{"compound": "NaFeMnO4", "space_group": "Imma", "system": "-1.5% strain applied along the [001] axis", "method": "PBEsol", "net magnetic moment μ [μB per atom]": 0.3}
{"compound": "rocksalt GaN", "space_group": "Fm-3m", "method": "HSE06@PBE", "calculated minimum direct band gap [eV]": 3.386, "observed": "GaN (wurtzite, P63mc): band gap 3.5 eV"}
{"compound": "ordered InTe0.25Se0.25S0.5", "space_group": "P3m1", "system": "+3% equibiaxial strain in (0001)", "method": "PBE+D3(BJ)", "strain energy per atom [meV atom⁻¹]": 10.73, "average in-plane stress (tensile positive) [GPa]": 1.885}
{"compound": "MgSnSSe", "space_group": "P-6m2", "method": "rev-vdW-DF2", "atomic volume [Å^3/atom]": 31}
{"compound": "ZrO2", "space_group": "P42/nmc", "system": "under biaxial strain of -3.6% in the (001) plane, other dimensions fixed", "method": "PBE", "remark": "without LO-TO splitting", "highest phonon wavenumber at q = 0 (without LO–TO splitting) [cm-1]": 698, "observed": "unstrained ZrO2 (tetragonal, P42/nmc): highest zone-centre phonon 648 cm⁻¹ (powder, Raman spectroscopy)"}
{"compound": "ZrS2", "space_group": "P21/c", "system": "+2.4% biaxial strain in the (001) plane", "method": "HSE06@PBE", "calculated band gap E_g [eV]": 1.7, "observed": "unstrained ZrS2 (1T octahedral layered, P-3m1): band gap 1.68 eV"}
{"compound": "La2YLuO6", "space_group": "Pm", "system": "keeping the La2YScO6 lattice", "method": "PBE", "remark": "doubtful", "mean distance between the lutetium site and the 5 closest atoms [Å]": 2.151}
{"compound": "CoNiSi4", "space_group": "I41/amd", "system": "-0.8% strain applied along the [110] axis", "method": "PBE", "length of lattice vector a [Å]": 5.366, "unit-cell edge length c [Å]": 10.78, "density [g/cm3]": 4.921, "average nearest-neighbor distance [Å]": 2.317, "shortest Si nearest-neighbour distance [Å]": 2.313, "longest Si–neighbour distance in the first coordination sphere [Å]": 2.341}